Simulation summary

Crystal & Symmetry & System & Method & Result & lab value \\
\hline
C2N2S3 & Pnma & at 4 GPa & HSE06+D3 & calculated smallest direct gap 3.659 eV & - \\
zircon-type LuO4V & I41/amd, #141 & (001)-plane biaxial strain: -3% & PET-MAD-S 1.6 (machine-learned potential) & energy relative to the unstrained cell 20.51 meV/atom; mean in-plane stress, positive in tension -9.043 GPa & - \\
BaO2Sn & Pmmn, #59 & - & rev-vdW-DF2 & volume 24.0 Å³ per atom & - \\
wolframite InNbO4 & - & (001)-plane biaxial strain: -1% & HSE06 & volume 11.9 Å³ per atom & unstrained InNbO4 (P2/c): volume 11.96 Å³/atom (diffraction) \\
PtPd15 & P-6m2 & on the lattice of PtAu15 & HSE06 & density of states within about 0.4 eV of the Fermi level 1.549 states/eV per atom & - \\
HfNV2 & Cmmm, #65 & - & BLYP & volume 13.8 Å³ per atom & - \\
Cl2Li5PS4 & Amm2, #38 & -4.5% axial strain in the [010] direction & PBEsol & longest distance from P to its first shell of neighbours 2.056 Å; mean transverse strain 1.380 % & - \\
As2Na5Rb & Immm, #71 & +1% biaxial strain parallel to (010), zero out-of-plane strain & PBEsol & energy relative to the unstrained cell 0.338 meV/atom; mean in-plane stress, positive in tension 0.347 GPa & - \\
As3In4N & Pmm2, #25 & - & r²SCAN & volume 24.7 Å³ per atom & - \\
AgAl4IrSc2 & Amm2, #38 & - & MACE-MPA-0 (machine-learned potential) & energy of formation -0.60 eV per atom & - \\
CdN2Si & I-42d, #122 & (001)-plane biaxial strain: +1.2% & PBEsol & hole mass (harmonic mean over directions) 1.007 m_e; energy relative to the unstrained cell 2.102 meV/atom; mean in-plane stress, positive in tension 2.405 GPa & - \\
α-B & R-3m, #166 & (11-20)-plane biaxial strain: +1.6% & PBE0 & calculated band gap 2.66 eV & unstrained B (phase not stated): band gap 1.5 eV (300 K) \\
PbZnTe2 & R3m & +1% biaxial strain in the (0001) plane & HSE06+D3 & lowest optical phonon at the zone centre (negative if imaginary) 19.53 cm⁻¹ & - \\
In2NP & P4/nmm & at 2 GPa & PET-MAD-S 1.6 (machine-learned potential) & volume 17.7 Å³ per atom & - \\
CuInTe2 & I-42d, #122 & (001)-plane biaxial strain: -2% & r2SCAN0 & calculated smallest direct gap 1.825 eV & unstrained CuInTe2 (I-42d): band gap 0.96 eV (approximate) \\
Bi2Ca5O2 & P4/mmm, #123 & (001)-plane biaxial strain: +1.2% & SOGGA11 & volume 26.2 Å³ per atom & - \\
CsNa2Se4V & I-42m, #121 & - & PBEsol & hole mass (harmonic mean over directions) 1.048 m_e & - \\
KTe3 & C2/m, #12 & - & PBEsol & lattice constant a 16.12 Å; lattice constant b 5.816 Å; lattice constant c 6.725 Å; density 4.459 g/cm³; mean distance to the nearest neighbour 3.006 Å; β of the conventional cell 94.38 ° & - \\
AuScO2 & R-3m & on the lattice of AgScO2 & PBEsol+U & elastic constant C13 110.4 GPa; elastic constant C33 375.1 GPa; elastic constant C44 22.96 GPa; Poisson's ratio (Hill average) 0.355; longitudinal speed of sound in a polycrystal 5.017 km/s; transverse speed of sound in a polycrystal 2.381 km/s & - \\
AlSbSc2 & Cmcm, #63 & - & PBEsol & bulk modulus 69 GPa & - \\
W2S & C2/m & on the lattice of W2Se & PBEsol & density of states within about 0.4 eV of the Fermi level 0.595 states/eV per atom & - \\
CoMo2 & I4/mcm, #140 & -1.5% axial strain in the [110] direction & HSE06 & density of states within about 0.2 eV of the Fermi level 0.738 states/eV per atom & - \\
MgSe3Sr2 & P-3m1, #164 & at the lattice parameters of Sr2MgS3 & HSE06 & elastic constant C33 122.5 GPa; elastic constant C44 56.75 GPa; Poisson's ratio (Hill average) 0.297; longitudinal speed of sound in a polycrystal 5.143 km/s; transverse speed of sound in a polycrystal 2.764 km/s; elastic Debye temperature 319.0 K & - \\
Hf2S & P63/mmc, #194 & -2.4% axial strain in the [1-100] direction & HSE06 & calculated band gap 0.00 eV & - \\
Al9Co2Cu4 & P-3m1, #164 & - & PBEsol & energy of formation -0.34 eV per atom & - \\
ZrAg5 & P4/mmm & - & EAM (force field) & volume 18.2 Å³ per atom & - \\
Co2LaZn2 & I4/mmm, #139 & - & PBEsol & calculated band gap 0.00 eV & - \\
C5H5FBrN & P21/m, #11 & at 6 GPa & HSE06+D3 & longest distance from N to its first shell of neighbours 1.056 Å; change in volume -24.70 % & - \\
C38H40Cl6N6O2S2 & P-1, #2 & at 1 GPa & AM05 & calculated band gap 0.60 eV & - \\
C10H6Se2 & P-1 & at 1.5 GPa & r2SCAN+rVV10 & hole mass (harmonic mean over directions) 1.621 m_e & - \\
K4O5W & I4, #79 & (110)-plane biaxial strain: +2% & PBEsol+D3(BJ)-ATM & mean electron mass 0.74 electron masses & - \\
La2O7Sn2 pyrochlore & - & -1.5% axial strain in the [110] direction & HSE06 & calculated band gap 4.52 eV & unstrained La2O7Sn2 (cubic, Fd-3m): optical gap 3.93 eV (hydrothermal powder, 13 nm crystallites, from absorption edge, UV-vis diffuse reflectance) \\